{"formula": "TiS2", "sg": "P63mc", "xc": "MVS", "computed electronic band gap [eV]": 0.33, "measured": "TiS2 (P-3m1): band gap = 0.3 eV (give or take 0.1, an indirect gap, at an unstated temperature, by angle-resolved photoemission, on a nearly stoichiometric sample)"}
{"formula": "CO2 phase I", "xc": "SCAN", "computed electronic band gap [eV]": 7.53}
{"formula": "Co6VSi4", "sg": "P-6m2", "case": "on the lattice of Co6ZrSi4", "xc": "BEEF-vdW", "electronic density of states near the Fermi level (within about 0.4 eV) [states/eV per atom]": 0.977, "spin polarisation near the Fermi level [%]": 23.89, "maximum local spin moment [μ_B]": 1.123}
{"formula": "Mn2Fe2Pd3", "sg": "Imm2", "case": "+2.25% shear strain between [100] and [010]", "xc": "DFT (PBEsol)", "remark": "doubtful", "average nearest-neighbor distance [Å]": 2.489, "shortest Mn nearest-neighbour distance [Å]": 2.373, "longest Mn–neighbour distance in the first coordination sphere [Å]": 2.977}
{"formula": "monoclinic Nb6C5", "sg": "C2/m", "xc": "HISS+SOC", "electronic density of states near the Fermi level (within about 0.4 eV) [states/eV per atom]": 0.281}
{"formula": "NbCr3C4", "sg": "Pm-3m", "xc": "r2SCAN meta-GGA", "net magnetic moment μ [Bohr magnetons per atom]": 0.80}
{"formula": "KRuF6", "sg": "R-3", "xc": "SOGGA", "strong optical absorption onset E_onset at 10 μm⁻¹ [eV]": 3.328, "reflectance (589 nm) [%]": 10.24, "optical constant n at 589 nm": 1.941, "k at 589 nm": 0.000, "optical constant n at 193 nm": 2.270, "k at 193 nm": 0.518}
{"formula": "Mg2SnSi2O8", "sg": "C2/m", "case": "on the lattice of Mg2SnGe2O8", "xc": "mBJ", "effective mass of electrons [m_0]": 0.48}